DFT-LDA run on hexagonal Ti5Ge3 in P63/mcm, -3% biaxial strain parallel to (11-20) (remark: doubtful: the average over energy may be far from the value at the Fermi level itself, and can even change the other way) finished: electronic density of states near the Fermi level (within about 0.4 eV) = 0.674 states/eV per atom
GGA-PBEsol run on cubic Cs2TlMnH6 in Fm-3m finished: cell volume per atom = 16.4 A^3/atom
GGA-PBEsol run on tetragonal BaSrHf2O6 in P4/mmm (remark: doubtful) finished: frequency of the lowest Γ-point optical mode (negative values denote imaginary frequencies) = -88.55 cm⁻¹
HSE06@PBE run on CdHgS2 in R3m, +2.4% biaxial strain in the (0001) plane, other dimensions held finished: calculated lowest direct band-gap energy E_dir = 0.885 eV
PET-OMAD-S (machine-learned potential) run on tetragonal Zr3TiO8 in P-4m2, P = 5 GPa finished: cell volume per atom = 10.5 A^3/atom
GGA-PBEsol run on tetragonal YAgTe2 in P-421m, -1% [110] uniaxial strain finished: cell volume per atom = 28.0 A^3/atom
GGA-PBE run on γ-MoC in P-6m2, P = 9 GPa (remark: without LO-TO splitting) finished: ω_max(Γ) = 615 cm⁻¹
GGA-PBE run on rhombohedral BiMnO3 in R3m, -3% biaxial strain parallel to (11-20) finished: net spin moment = 0.80 μB per atom [measured: unstrained BiMnO3 (perovskite): saturation moment per atom 0.72 μB]
GGA-PBEsol run on monoclinic Ta2Ti2Si3Ge in Pm, at the lattice parameters of W2Ti2Si3Ge finished: electronic density of states near the Fermi level (within about 0.2 eV) = 0.600 states/eV per atom
PBE+D3(BJ) run on rhombohedral ZrSSe in R3m, at the lattice parameters of MoSSe finished: electronic density of states near the Fermi level (within about 0.2 eV) = 0.714 states/eV per atom, mean Fermi velocity ⟨v_F⟩ = 2.521 10⁵ m/s
PET-MAD-S 1.6 (machine-learned potential) run on hexagonal Hf5ZrN6 in P-6m2, -2% biaxial strain parallel to (0001) finished: ΔE vs. the undeformed cell = 15.38 meV atom⁻¹, average of the two in-plane principal stresses (tension taken as positive) = -11.43 GPa
r²SCAN+rVV10 run on rhombohedral In3AlN4 in R-3m finished: cell volume per atom = 11.4 A^3/atom
DFT-LDA run on CrI3, two-dimensional (2D) nanosheet finished: frequency of the lowest Γ-point optical mode (negative values denote imaginary frequencies) = 50.11 cm⁻¹
PET-OMat-S (machine-learned potential) run on monoclinic NaLiNi2O4 in C2/m, -1% biaxial strain parallel to (001) finished: cell volume per atom = 9.3 A^3/atom
optB86b-vdW run on Fe3Co2Pt in P-3m1 finished: electronic density of states near the Fermi level (within about 0.2 eV) = 1.079 states/eV per atom, near-E_F spin polarization = -74.26 %, largest atomic spin magnetic moment = 2.718 μ_B
GGA-PBE run on GeSb2SeTe3, two-dimensional (2D) nanosheet, in-plane strain: -2.4%, biaxial finished: calculated lowest direct band-gap energy E_dir = 0.622 eV
PET-OMAD-S (machine-learned potential) run on trigonal Sn2GeC in P3m1 finished: frequency of the lowest Γ-point optical mode (negative values denote imaginary frequencies) = 57.53 cm⁻¹
Stillinger-Weber (force field) run on Zn8S5Se3 in P3m1, -2% biaxial strain in the (0001) plane finished: cell volume per atom = 20.5 A^3/atom
GGA-PBE run on tetragonal RuNiSi4 in P4/mmm, (110) in-plane biaxial strain of +3%, no out-of-plane cell relaxation finished: electronic density of states near the Fermi level (within about 0.2 eV) = 0.362 states/eV per atom, ΔE vs. the undeformed cell = 25.30 meV atom⁻¹, average of the two in-plane principal stresses (tension taken as positive) = 8.923 GPa
r²SCAN+D3(BJ) run on trigonal TaMo3S5Se3 in P3m1 finished: unit cell dimension a = 3.258 Å, length of lattice vector c = 25.08 Å, density ρ = 6.237 g/cm3, average nearest-neighbor distance ⟨d_NN⟩ = 2.461 Å, minimum first-shell coordination distance d_min of S = 2.412 Å, distance from S to its farthest first-shell neighbor = 2.456 Å
r²SCAN run on cubic Fe7Ru in Im-3m finished: calculated energy gap = 0.00 eV
r²SCAN run on SbAlSe2Te in R3m finished: calculated energy gap = 0.45 eV
r²SCAN run on wurtzite GaSb in P63mc finished: cell volume per atom = 28.7 A^3/atom
PET-OMat-S (machine-learned potential) run on trigonal Co2NiSn6 in P-3m1 finished: ΔH_f = -0.11 eV atom⁻¹
PW91 run on orthorhombic TaCrN2 in Pmm2 finished: net spin moment = 0.05 μB per atom
AM05 run on trigonal InGaN2 in P3m1, -1.2% [0001] uniaxial strain finished: calculated lowest direct band-gap energy E_dir = 0.414 eV [measured: In0.5Ga0.5N (alloy, wurtzite, P63mc): band gap 1.75 eV (film, 295 K, optical absorption)]
GGA-PBEsol run on cubic KBiO3 in Pm-3m, at the lattice parameters of KNbO3 (remark: doubtful) finished: electronic density of states near the Fermi level (within about 0.2 eV) = 0.180 states/eV per atom
GGA-PBEsol run on monoclinic KLiMn3O6 in C2 finished: density ρ = 3.983 g/cm3, average nearest-neighbor distance ⟨d_NN⟩ = 1.977 Å, unit cell dimension a = 5.370 Å, b = 8.465 Å, length of lattice vector c = 5.887 Å, angle β between the conventional lattice vectors a and c = 107.1 deg
SevenNet-0 (machine-learned potential) run on tetragonal RbMnSb in P4/nmm, +3% biaxial strain parallel to (001) finished: cell volume per atom = 34.1 A^3/atom [measured: unstrained RbMnSb (P4/nmm): volume 31.60 Å³/atom (diffraction)]
GGA-PBEsol run on rhombohedral SnGe in R-3m, +3% biaxial strain parallel to (0001) finished: electronic density of states near the Fermi level (within about 0.2 eV) = 0.201 states/eV per atom, mean Fermi velocity ⟨v_F⟩ = 4.855 10⁵ m/s, ΔE vs. the undeformed cell = 13.71 meV atom⁻¹, average of the two in-plane principal stresses (tension taken as positive) = 2.481 GPa
AM05 run on monoclinic SnSiO4 in P2 finished: calculated energy gap = 2.28 eV
r²SCAN run on trigonal Cd4SeTe3 in P3m1, +2% biaxial strain parallel to (0001) finished: strain component in the direction normal to (0001) = -1.567 %